Simulation summary

[GFN1-xTB (tight binding)] orthorhombic Ti₅C₄N (#71), +1.5% biaxial strain parallel to (010): ΔE vs. the undeformed cell = 6.521 meV per atom, average of the two in-plane principal stresses (tension taken as positive) = 6.634 GPa
[PBEsol+DMFT] monoclinic HfMnAu₆ (#12): long-time d-shell moment in the paramagnet (maximum over sites) = 3.916 μB, maximum equal-time d-shell moment = 3.988 μB
[HSE06+D3] α-CF₄ (#15), at 2 GPa: a-axis lattice constant = 8.120 Å, b-axis length = 4.051 Å, length of lattice vector c = 7.874 Å, mass per unit volume = 2.577 g/cm³, average distance from each atom to its closest neighbor = 1.324 Å, shortest center-to-vertex distance in the F coordination polyhedron = 1.323 Å [experimental value: CF4 (C2/c): a = 8.435, b = 4.32, c = 8.48 Å (diffraction, on the paper's own axes)]
[TM] hexagonal Hf₆NiBi₂ (#189) (remark: doubtful: it includes the strain energy of another functional's geometry): formation energy from the elements = -0.3 eV atom⁻¹
[WC] trigonal In₂Al₄As₅Bi (#156) (remark: doubtful: it includes the strain energy of another functional's geometry): formation energy from the elements = -0.2 eV atom⁻¹
[r²SCAN] hexagonal ReCo₃ (#194) (remark: doubtful; without LO-TO splitting): highest phonon wavenumber at q = 0 (without LO–TO splitting) = 292 cm^-1
[PBEsol] tetragonal Mo₃V₂ (#123), constrained to the Mo₃Cr₂ lattice: average DOS within approximately ±0.2 eV of the Fermi level = 0.626 states/eV per atom
[r²SCAN] tetragonal SrCdO₂ (#123): modulus of rigidity (Hill average) = 60.54 GPa, Young's modulus E in the Hill approximation = 154.1 GPa, elastic stiffness coefficient c11 = 186.2 GPa, elastic stiffness coefficient c12 = 84.41 GPa, elastic stiffness coefficient c13 = 64.23 GPa
[BEEF-vdW] trigonal ZrMo₃Se₂Te₆ (#156): formation energy from the elements = -0.4 eV atom⁻¹
[LDA] trigonal Hg₅ZnSTe₅ (#156): volume = 31 Å³/atom
[MS0] monoclinic LaY₃Si₄ (#6), Amm2 atomic arrangement with 39% mixed pairs: theoretical E_gap = 0.0 eV
[rMS-RPBEl] tetragonal Ta₆ON₅ (#139): volume = 13 Å³/atom
[LDA] trigonal CdS (#156): theoretical smallest direct gap = 1.150 eV [experimental value: CdS (P63mc): band gap = 2.5 eV]
[MACE-MPA-0 (machine-learned potential)] monoclinic Sc₂CoGaGe (#12), uniaxially strained by -1.5% along [100]: ΔE vs. the undeformed cell = 1.362 meV per atom, uniaxial stress (tension positive) = -1.724 GPa
[LDA] tetragonal Y₂S₂Te (#139), constrained to the Pr₂S₂Te lattice: theoretical smallest direct gap = 0.973 eV
[HSE06] trigonal Sr₂MgTe₃ (#164), P3̄m1 atomic arrangement with 17% mixed pairs: mass per unit volume = 4.819 g/cm³, average distance from each atom to its closest neighbor = 3.197 Å, a-axis lattice constant = 4.543 Å, length of lattice vector c = 22.46 Å
[PBEsol] monoclinic MnRu₂Co₃ (#12) (remark: doubtful): mass per unit volume = 10.62 g/cm³, average distance from each atom to its closest neighbor = 2.477 Å, a-axis lattice constant = 8.326 Å, b-axis length = 2.535 Å, length of lattice vector c = 7.091 Å, conventional-cell β = 114.9 deg
[PBEsol] monoclinic BaBi₂ (#11): θD from elastic constants = 146.5 K
[HSE06] NaBiW2S8 (C2/m): average first-shell bond length around the S site = 2.391 Å
[PBEsol] CrAsSe (Pca21), spins parallel: highest spin magnetic moment among all atomic sites = 2.888 μB
[SevenNet-0 (machine-learned potential)] cubic CaV₂O₄ (#227) (remark: doubtful: the cell is unstable against strain in DFT): modulus of rigidity (Hill average) = 17.30 GPa, Young's modulus E in the Hill approximation = 49.73 GPa, elastic stiffness coefficient c11 = 135.0 GPa, elastic stiffness coefficient c12 = 131.6 GPa, elastic stiffness coefficient c44 = 49.73 GPa, Poisson's ratio (Hill) = 0.438
[r²SCAN] Cu2Ni3Sn2 (C2/m), +0.75% biaxial strain in the (001) plane: longest Sn bond length in the first coordination shell = 2.596 Å, out-of-plane strain ε⊥ for the (001) orientation = -0.765 %
[HSE06+BSE] sinoite (Si₂N₂O), +1.2% shear, axes [100] and [010]: n_BSE(589 nm) = 1.881 [experimental value: unstrained Si2N2O (sinoite, Cmc21): refractive index = 1.74 (at 589 nm, least principal value)]
[PBEsol] Cs2Na2NiPdSe4 (Pmm2) (remark: without LO-TO splitting): highest phonon wavenumber at q = 0 (without LO–TO splitting) = 269 cm^-1
[PBEsol] tetragonal NbCo₄Al₅ (#123): average DOS within approximately ±0.2 eV of the Fermi level = 0.523 states/eV per atom
[MACE-MPA-0 (machine-learned potential)] ScZr2Au3Al3 (Amm2), -1% biaxial strain in the (001) plane: ΔE vs. the undeformed cell = 2.011 meV per atom, average of the two in-plane principal stresses (tension taken as positive) = -1.718 GPa
[PET-OMat-S (machine-learned potential)] Mn2Pb3Se3Te2 (R-3m): K0 = 47 GPa
[HSE06+D3] triclinic C₈H₆N₂O₂S₄ (#2), at 3 GPa: theoretical smallest direct gap = 1.638 eV, mh* (harmonic average over directions) = 0.566 m_0
[DD-PBE0] indium β-alumina (InAl₁₁O₁₇), +1% biaxial strain parallel to (101̄0): theoretical E_gap = 6.0 eV
[PBEsol] Sr4Hg3Ga (Pmm2): formation energy from the elements = -0.5 eV atom⁻¹
[HSE06] HgZnSeTe (C2), P1 order with 50% unlike pairs: ΔE vs. Cc order = 13.29 meV per atom
[LDA] Sr2HfTiSe6 (P4mm), at 1.5 GPa: theoretical E_gap = 0.0 eV